[r2SCAN+rVV10] orthorhombic WTe2, two-dimensional crystal, 1L nanosheet: computed E_gap = 0.00 eV; vs measured: WTe2 (1T' monolayer, Pmn21): band gap 0.06 eV (monolayer, film, doped, ARPES)
[GGA-PBEsol] Be6NiZn(11-20) in No. 166, 9.2 Å thick layer: surface energy = 1.88 J/m2
[r²SCAN] ordered Ga0.75Al0.25P0.5Sb0.5(11-20) in No. 160, 6.1 Å thick layer: surface energy = 0.64 J/m2
[vdW-DF2] LaIrGe2Si(100) in No. 107, 6.6 Å thick layer (remark: doubtful: it includes the strain energy of another functional's geometry): surface energy = 0.69 J/m2
[SevenNet-0 (machine-learned potential)] Sr2Cu2CoO2Se2 in No. 139: average volume per atom = 17.1 A^3/atom; vs measured: volume 16.72 Å³/atom (298 K, diffraction)
[r²SCAN] Ta2CoSi2 in No. 12, nickel-for-cobalt substitution, 1/6 substitution: cell length a = 9.574 Å, lattice parameter b = 3.667 Å, lattice constant c = 9.031 Å, average bond length at the dopant site (4 nearest neighbors) = 2.233 Å, ΔV_atom/V_atom = 0.140 %
[PET-MAD-S 1.6 (machine-learned potential)] Y2RhSi2 in No. 12, neutral vacant silicon site (next to 3 Rh, 1 Si and 5 Y), 30 atoms per supercell, pure elements as reference: defect formation enthalpy ΔHf = 2.59 eV
[r2SCAN+D3(BJ)] CuAsO2 in No. 2: compression modulus = 41 GPa
[optB88-vdW] Ba9Ga4(110) in No. 87, 9.4 Å thick layer: DOS within ~0.2 eV of EF = 1.413 states/eV per atom
[r²SCAN] α-Ta2C in No. 164, scandium-for-tantalum substitution, 1/18 substitution: DOS within ~0.4 eV of EF = 0.298 states/eV per atom
[r²SCAN] PdAu3Sn6(11-20) in No. 156, 6.8 Å thick layer: surface energy = 0.59 J/m2
[r²SCAN] pyrite-type FeTe2(001) in No. 205, 12.4 Å thick layer: mean nearest-neighbour distance = 2.530 Å, separation of the film's two opposite outermost atomic planes = 11.01 Å, min. internuclear distance = 2.465 Å
[TASK] ordered SrAuP0.5As0.5(11-20) in No. 187, 4.4 Å thick layer: computed E_gap = 1.36 eV
[GGA-PBEsol] GeSi3 in Pmmn, (001) surface, 10.9 Å film, hydrogen-capped: electron affinity χ = 3.82 eV
[PBEsol+DMFT] NiAu2Sb6 in P-31m: computed E_gap = 0.00 eV
[HISS] CaSnO3 in No. 148: computed max. energy gap near EF = 5.993 eV, computed gap between the highest occupied and lowest unoccupied levels = 5.993 eV; vs measured: band gap 4.4 eV (powder, optical absorption)
[HSE] ordered Mg0.25Cd0.25Hg0.5Se in No. 156, neutral lithium interstitial, 32 atoms per supercell, pure elements as reference (remark: doubtful: it includes the strain energy of another functional's geometry): defect formation enthalpy ΔHf = -0.50 eV
[GGA-PBEsol] TiTa2C2 in C2/c: average volume per atom = 12.5 A^3/atom
[PET-OMat-S (machine-learned potential)] MoCuRu3Ni3 in No. 25: compression modulus = 217 GPa
[HSE] Ti6PtGe2 in No. 189, neutral platinum antisite on the titanium site (13-fold site), 27 atoms per supercell, pure elements as reference (remark: doubtful: it includes the strain energy of another functional's geometry): defect formation enthalpy ΔHf = 0.08 eV
[r²SCAN] Ca2Ir2In in P4/mbm, (100) surface, 6.9 Å film: mean nearest-neighbour distance = 2.672 Å, separation of the film's two opposite outermost atomic planes = 6.082 Å, min. internuclear distance = 2.393 Å
[r²SCAN] NbCoNiAl in No. 216, neutral aluminum antisite on the nickel site, 32 atoms per supercell, pure elements as reference (remark: doubtful): defect formation enthalpy ΔHf = 0.78 eV
[DFT-LDA] NiAu2In in No. 139: computed E_gap = 0.00 eV
[HSE] ordered Ge0.2Si0.8 in No. 141: computed direct band gap = 1.065 eV